Calculated properties

formula & symmetry & case & theory & calculated largest gap near EF [eV] & calculated HOMO-LUMO gap [eV] & measured \\
\hline
indium gallium aluminum phosphide (In2Ga2AlP5) & Cm & - & mBJ & 1.788 & 1.788 & - \\
magnesium gallium aluminum oxide (Mg2Ga3AlO8) & Cm & F_O center (site 6 of 6), 6.25% F substitution & r2SCAN0 & 3.901 & 0.000 & - \\
ordered Hf0.25Zr0.75O2 & Pmm2 & - & DFT-LDA & 3.989 & 3.989 & - \\
β′-MoO3 & P21/c & - & HSE & 2.479 & 2.479 & MoO3 (orthorhombic alpha-MoO3, Pnma): band gap = 3.2 eV \\